{"formula": "SnPtSe4", "sg": "C2/m", "xc": "HSE06", "computed minimum direct energy gap [eV]": 1.623}
{"formula": "open-framework Si (Si24)", "case": "+1.12% shear strain between [010] and [100]", "xc": "AM05", "computed minimum direct energy gap [eV]": 0.480, "lab value": "unstrained Si (Cmcm): smallest direct gap = 1.39 eV (powder, optical absorption edge)"}
{"formula": "KZnInCl₆", "sg": "P312", "xc": "HSE06", "computed minimum direct energy gap [eV]": 5.256, "harmonic average of the effective mass of holes over crystal directions [m_e]": 1.972}
{"formula": "AgAuSrO₂", "sg": "C2/c", "xc": "WC", "computed minimum direct energy gap [eV]": 1.608}
{"formula": "SiBr₄", "sg": "I-43m", "xc": "HSE06+D3", "computed minimum direct energy gap [eV]": 5.596, "harmonic average of the effective mass of holes over crystal directions [m_e]": 1.999}
{"formula": "CSe₂", "sg": "P4₂/mnm", "case": "at 1 GPa", "xc": "HSE06+D3", "computed minimum direct energy gap [eV]": 2.805}
{"formula": "TeAsBr", "sg": "C2/m", "xc": "vdW-DF-cx", "computed minimum direct energy gap [eV]": 0.933}
{"formula": "Rb2CuAgHfTe4", "sg": "C222", "case": "at 1 GPa", "xc": "SCAN0", "computed minimum direct energy gap [eV]": 3.208}
{"formula": "CdMg₅Te₆", "sg": "P3m1", "xc": "r2SCAN", "computed minimum direct energy gap [eV]": 2.259}
{"formula": "SiH8", "sg": "I-4m2", "case": "at 1 GPa", "xc": "LDA", "computed minimum direct energy gap [eV]": 5.910}
{"formula": "Ca₄Hf₃O₁₀", "sg": "I4/mmm", "case": "on the lattice of Sr4Hf3O10", "xc": "r2SCAN", "computed minimum direct energy gap [eV]": 4.590}
{"formula": "SnPtS₄", "sg": "P3m1", "case": "-3% biaxial strain in the (0001) plane, other dimensions held", "xc": "B3LYP", "computed minimum direct energy gap [eV]": 2.731}
{"formula": "ordered Si₀.₅Ge₀.₅S₂", "sg": "I-4", "xc": "HSE06", "computed minimum direct energy gap [eV]": 3.896}
{"formula": "Zr₂₇O₄₉", "sg": "P3m1", "xc": "r2SCAN+SOC", "computed minimum direct energy gap [eV]": 0.515}
{"formula": "ZnGeO₃", "sg": "R-3", "xc": "evGW@r2SCAN", "computed minimum direct energy gap [eV]": 4.510}
{"formula": "MgHg₃S₂Se₂", "sg": "R3m", "case": "on the lattice of MgPb3S2Se2", "xc": "HSE06", "computed minimum direct energy gap [eV]": 0.649}
{"formula": "RnF₃", "sg": "P2₁/c", "xc": "HSE06+D3(BJ)", "computed minimum direct energy gap [eV]": 4.320}
{"formula": "Li3VO4", "sg": "C2/m", "xc": "HSE06", "computed minimum direct energy gap [eV]": 2.243, "lab value": "Li3VO4 (Pmn21): optical gap = 3.87 eV (single crystal, UV-visible transmission edge)"}
{"formula": "InSe", "sg": "I4/mmm", "case": "-2% biaxial strain in the (110) plane", "xc": "HSE06", "remark": "doubtful", "computed minimum direct energy gap [eV]": 1.633, "lab value": "unstrained InSe (layered): smallest direct gap = 1.42 eV (optical)"}
{"formula": "Mg₂Hg₃ZnS₆", "sg": "P3m1", "case": "at 0.5 GPa", "xc": "r2SCAN0", "computed minimum direct energy gap [eV]": 2.378}
{"formula": "C₈H₇BrO₂", "sg": "P-1", "case": "at 4 GPa", "xc": "LDA", "computed minimum direct energy gap [eV]": 1.972}
{"formula": "PbZn6S7", "sg": "R3m", "case": "on the lattice of CdZn6S7", "xc": "BEEF-vdW", "computed minimum direct energy gap [eV]": 1.334}
{"formula": "Ca₂Si₃O₈", "sg": "C2/m", "case": "+1% biaxial strain in the (001) plane, other dimensions held", "xc": "B3PW91", "computed minimum direct energy gap [eV]": 6.802, "optical transition energy (median) [eV]": 14.72}
{"formula": "Ga₄AlAs₃Sb₂", "sg": "Imm2", "case": "+0.75% biaxial strain in the (100) plane", "xc": "HSE06", "computed minimum direct energy gap [eV]": 0.882, "energy relative to the unstrained structure [meV per atom]": 1.220, "average in-plane stress (tensile positive) [GPa]": 1.057}
{"formula": "BaPbTi₂O₆", "sg": "Amm2", "case": "+2.4% uniaxial strain along [010], other dimensions held", "xc": "WC", "computed minimum direct energy gap [eV]": 2.617}
{"formula": "Al6BAs7", "sg": "R3m", "case": "+2.25% biaxial strain in the (0001) plane, other dimensions held", "xc": "N12", "computed minimum direct energy gap [eV]": 0.242}
{"formula": "tetragonal LaVO4", "sg": "I41/amd", "case": "+0.75% biaxial strain in the (001) plane", "xc": "HSE06", "computed minimum direct energy gap [eV]": 4.689, "energy relative to the unstrained structure [meV per atom]": 0.763, "average in-plane stress (tensile positive) [GPa]": 1.304}
{"formula": "LiBa₄Bi₃O₁₂", "sg": "Im-3m", "case": "-2% uniaxial strain along [111]", "xc": "B3PW91", "computed minimum direct energy gap [eV]": 2.394}
{"formula": "SiGe3N4O2", "sg": "P1", "xc": "GW (G₀W₀@HSE06)", "computed minimum direct energy gap [eV]": 6.074}
{"formula": "La₆SiC₂I₆", "sg": "C2/m", "case": "on the lattice of Y6SiC2I6", "xc": "HSE06+D3(BJ)", "computed minimum direct energy gap [eV]": 0.440}
{"formula": "COTe", "sg": "R3m", "xc": "HSE06+D3(BJ)", "computed minimum direct energy gap [eV]": 3.906, "G_VRH [GPa]": 4.67, "polycrystalline Young's modulus (Hill) [GPa]": 11.52, "C11 [GPa]": 11.29, "C12 [GPa]": 3.72, "C13 [GPa]": 1.62}
{"formula": "Ba₂ZnO₃", "sg": "Immm", "case": "-1% uniaxial strain along [100]", "xc": "GW (G₀W₀@HSE06)", "computed minimum direct energy gap [eV]": 2.367}